Simulation summary

| Crystal | Space group | System | Theory | Remark | Result | experiment |
|---|---|---|---|---|---|---|
| CrNbO4 | C2/m | - | DFT (r2SCAN) | - | largest local moment 2.33 μB; magnetisation μ_0M 0.00 T; E(lowest non-FM order) − E(FM) -4 meV per magnetic atom | - |
| ordered CdTe0.2S0.8 | I-4m2 | - | r2SCAN+rVV10 | - | r2SCAN-BTE phonon thermal conductivity at 300 K, maximised over all directions 3.99 W/m·K | - |
| Bi2TeTl | P4/mmm | (211) slab | r2SCAN+rVV10 | perhaps lowered by a distortion | surface energy γ 0.3 J/m^2 | - |
| Mg3Se2S | Cc | - | hybrid DFT (HSE06) | - | magnetic moment per atom 0.0 μB/atom | - |
| AuLa2Rh | P21/m | - | DFT (r2SCAN) | - | ω_p,mid/ω_p,max (principal values) 0.97; solar absorptance of a flat surface 45 %; visible light transmission (VLT) at 10 nm film thickness 25 %; −Re(ε)/Im(ε) at a wavelength of 350 nm 0.335; reflectivity R(λ = 350 nm) 52 %; polarization-dependent reflectance difference (350 nm) 4 points | - |
| BCoFe | Fmmm | - | DFT (r2SCAN) | - | largest local moment 2.40 μB; magnetisation μ_0M 1.62 T; absolute spin polarisation at the Fermi level 59 %; E(lowest non-FM order) − E(FM) 102 meV per magnetic atom | - |
| CdCu2S3SeSi | Cm | - | DFT (r2SCAN) | - | atomic volume 20 A^3/atom | - |
| wurtzite BeSe | P63mc | - | DFT (r2SCAN) | - | atomic volume 17 A^3/atom | - |
| B4CrV | P6/mmm | (11-24) slab | DFT (r2SCAN) | - | surface energy γ 2.5 J/m^2 | - |
| Cu6FeS8Sn | F-43m | - | DFT (r2SCAN) | - | E_form -0.4 eV per atom | - |
| Nb2PtTe6 | C2/m | - | optB86b-vdW | - | E_form -0.4 eV per atom | - |
| PdSn4 | Ccce | - | optB86b-vdW | - | atomic volume 24 A^3/atom | volume = 23.55 Å³/atom (diffraction) |
| NiO | Fm-3m | gap: HSE06, wavelength: 207, thickness: 500 | r2SCAN+U with independent particles and HSE06's gap, at long wavelengths | - | n(0) (IPA) 2.19; Δn(ω→0) in the IPA 0.002 | refractive index = 2.27 (bunsenite, rock-salt, at 671 nm), size of the birefringence = 0.003 (at 590 nm, thin layer, single antiferromagnetic domain below Néel temperature, optic axis [111], approximate) |
| ordered Sr0.25Ca0.75Si | Pmm2 | - | DFT (r2SCAN) | - | electron-phonon resistivity at 300 K 46 μΩ-cm | - |
| AsMgPSn | I212121 | - | Boltzmann equation in r2SCAN | - | r2SCAN BTE coherent share of κ_lat at 300 K 1.00 %; ratio of maximum to minimum directional lattice thermal conductivity at 300 K from the Boltzmann transport equation with the r2SCAN functional 1.08; lowest principal lattice thermal conductivity at 300 K from the phonon Boltzmann equation with r2SCAN force constants 12.85 W/m·K; r2SCAN BTE mode-averaged phonon linewidth normalized by frequency at 300 K 0.80 %; r2SCAN BTE lattice thermal conductivity at 300 K, averaged over x, y and z 13.38 W/m·K | - |
| In3PaPd12 | P4/mmm | - | DFT (r2SCAN) | - | magnetic moment per atom 0.0 μB/atom | - |
| BiLi3O4 | Pnma | - | HSE06, with r2SCAN's spin-orbit correction | - | calculated photodiode band gap 2.97 eV | - |
| EuGd2Te4 | P2/m | - | Boltzmann equation in the hybrid HSE06 | - | off-diagonal fraction κ_OD/κ_L at 300 K from phonon Boltzmann transport at the HSE06 level 3.57 %; mode-averaged phonon linewidth normalized by frequency at 300 K with the HSE06 hybrid functional 1.3 % | - |
| alpha-O5TiY2 | - | - | hybrid DFT (HSE06) | - | E_form -3.6 eV per atom | - |
| Ba4O3 | R-3m | - | DFT (r2SCAN) | - | electron-phonon resistivity at 300 K along the direction of highest conductivity 63.87 μΩ-cm | - |
| As2O8SrTi | C2/m | - | DFT (r2SCAN) | - | density 4.13 g/cm³; formation energy with respect to competing phases 14 meV atom⁻¹; cohesive energy of the solid 5.18 eV per atom | - |
| BeCd3Te4 | I-42m | - | hybrid DFT (HSE06) | - | calculated E_g 2.0 eV | - |
| maximum microcline (AlKO8Si3) | - | - | r2SCAN, from the elastic constants | - | polycrystalline longitudinal sound velocity 6.44 km s⁻¹; polycrystalline shear wave velocity v_s 3.48 km s⁻¹; θ_D from the elastic constants C_ij 457 K | longitudinal speed of sound = 5.7 km/s (microcline, mean value for mineral), transverse speed of sound = 3260 m/s (microcline, isotropic average, natural mineral), Debye temperature = 551 K (microcline, from elastic constants) |
| Rb2SiAs2 | Ibam | - | DFT (r2SCAN) | - | density 3.57 g/cm³; formation energy with respect to competing phases -96 meV atom⁻¹; cohesive energy of the solid 2.96 eV per atom | - |
| Fe7O18Ti5 | P1 | - | r2SCAN+U+rVV10 | - | atomic volume 10 A^3/atom | - |
| Li4O5Ti2 | Cmmm | - | DFT (r2SCAN) | - | shear elastic modulus 96 GPa; E-modulus 236 GPa | - |
| defect chalcopyrite In2Te4Zn | - | temperature: 600, bands: hse06, carriers: holes, doping: 19 | AMSET without the carriers' screening of phonons (r2SCAN's bands fitted to HSE06's, with spin-orbit coupling) | - | hole mobility at 600 K (AMSET) 29 cm²/(V s); AMSET-calculated p-type mobility at 600 K along the axis with the second-highest mobility 29 cm²/(V s); ratio of POP to total scattering rate for holes in the pristine crystal at T = 600 K 91 %; 1/τ_POP (holes, pure crystal, 600 K) 93.3 per ps; μ_p from AMSET at 600 K and 10¹⁹ holes/cm³ 25 cm²/(V s); AMSET-predicted p-type electrical conductivity at a carrier density of 10¹⁹ cm⁻³ and T = 600 K 40 S/cm | - |
| Heusler Ni2ScSn | Fm-3m | - | r2SCAN+rVV10 | - | E_form -0.6 eV per atom | - |
| Bi2SnTe4 | R-3m | - | vdW-DF-cx | - | magnetic moment per atom 0.0 μB/atom | - |
| ordered MgTe0.5Se0.5 | R3m | - | Boltzmann equation in r2SCAN | - | r2SCAN BTE coherent share of κ_lat at 300 K 0.46 %; ratio of maximum to minimum directional lattice thermal conductivity at 300 K from the Boltzmann transport equation with the r2SCAN functional 1.25; lowest principal lattice thermal conductivity at 300 K from the phonon Boltzmann equation with r2SCAN force constants 11.33 W/m·K; r2SCAN BTE mode-averaged phonon linewidth normalized by frequency at 300 K 0.82 %; Tr(κ_L)/3 (r2SCAN, T = 300 K) 13.2 W/m·K | - |
| Sc2(SeO3)2(SeO4) | P21/c | - | r2SCAN+rVV10 | - | atomic volume 14 A^3/atom | volume = 14.50 Å³/atom (298 K, diffraction) |
| O6PbTi2 | P-31m | - | B3LYP | - | atomic volume 12 A^3/atom | - |